First-principles data

With MACE-MPA-0 (machine-learned potential), we obtain for Mo<sub>2</sub>CrRuN<sub>4</sub> (P-3m1, #164) (remark: doubtful: the cell is unstable against strain in DFT) a K<sub>0</sub> of 334 GPa.
With DFT-LDA, we obtain for ZrCo<sub>2</sub>Al (Fm-3m, #225) (remark: doubtful) a volume per atom of 13.0 Å^3/atom.
Calculations on Ag2Sn3SiAs6 (P1) with HSE06 hybrid DFT yield a formation enthalpy of -0.04 eV/atom.
Measurements on unstrained WC (P-6m2) find a band gap of 0 eV (a metal, no gap). With HSE06 hybrid DFT, we obtain for WC (P4/nmm, #129) (+2.25% (100) biaxial strain) a calculated band gap of 0.00 eV.
Experimentally, Kr (solid, Fm-3m) has an electron mass of 0.5 m_e (from Wannier series of methyl iodide impurity, impurity absorption spectra). Calculations on Kr (Fm-3m, #225) with rVV10 yield an electron effective mass of 0.43 m_0.
Experiment gives MnO2 (P42/mnm) an ordered moment of 2.34 μB (rutile, for Mn, neutron scattering). Calculations on β-MnO<sub>2</sub> (P4<sub>2</sub>/mnm, #136) with HSE06 hybrid DFT yield a maximum spin magnetic moment on a single atom of 2.528 μB.
With HSE06 hybrid DFT, we obtain for La<sub>2</sub>Lu<sub>2</sub>SiGeO (Cmcm, #63) (remark: doubtful: it includes the strain energy of another functional's geometry) an energy relative to the ordered I4mm structure of 0.549 meV/atom.
Calculations on Zr<sub>6</sub>WSb<sub>2</sub> (P-62m, #189) with PET-OMat-S (machine-learned potential) yield a Voigt–Reuss–Hill shear modulus of 43.01 GPa, a VRH-averaged elastic modulus E of 114.0 GPa, a stiffness matrix element C11 of 162.3 GPa, a stiffness matrix element C12 of 86.27 GPa, a stiffness matrix element C13 of 86.24 GPa and a stiffness matrix element C33 of 136.9 GPa.
Calculations on CaCuP (Amm2) with PET-OMat-S (machine-learned potential) yield a Voigt–Reuss–Hill shear modulus of 47.15 GPa, a VRH-averaged elastic modulus E of 116.5 GPa, a highest Γ-point phonon frequency of the simulation cell of 341.6 cm^-1, a Poisson's ratio (Voigt–Reuss–Hill average) of 0.235, a polycrystalline longitudinal sound velocity of 5.847 km s⁻¹ and an isotropic aggregate V<sub>S</sub> of 3.439 km s⁻¹.
Calculations on Pb3CdS2Se2 (R3m) (-0.75% biaxial strain in the (11-20) plane) with r2SCAN meta-GGA (remark: doubtful) yield an electron effective mass of 0.18 m_0.
Calculations on BaHOI (P63mc) with SevenNet-0 (machine-learned potential) yield a formation enthalpy of -1.97 eV/atom.
Calculations on Sr<sub>2</sub>CdH<sub>6</sub> (P-3m1, #164) (keeping the Sr<sub>2</sub>MgH<sub>6</sub> lattice) with DFT-LDA yield an electron effective mass of 0.33 m_0.
With GGA-PBEsol, we obtain for ScMn<sub>3</sub>Au<sub>12</sub> (P4/mmm, #123) (remark: not the ground state) an electronic density of states near the Fermi level (within about 0.4 eV) of 0.654 states/eV per atom, a spin polarization near the Fermi level of -44.23 % and a maximum spin magnetic moment on a single atom of 4.079 μB.
With GGA-PBEsol, we obtain for CaPd5 (F-43m) (on the lattice of SrPd5) an electronic density of states near the Fermi level (within about 0.2 eV) of 0.738 states/eV per atom.
When C4H6N2S2Sn (Pmmn) at ambient pressure is measured, the volume is 13.92 Å³/atom (174 K, diffraction). With rVV10, we obtain for C<sub>4</sub>H<sub>6</sub>N<sub>2</sub>S<sub>2</sub>Sn (Pmmn, #59) (under an applied pressure of 1 GPa) a volume per atom of 12.9 Å^3/atom.
With PET-OMAD-S (machine-learned potential), we obtain for Au<sub>12</sub>Zn<sub>3</sub>Cu (Im-3m, #229) (+1.2% (001) biaxial strain) a volume per atom of 16.1 Å^3/atom.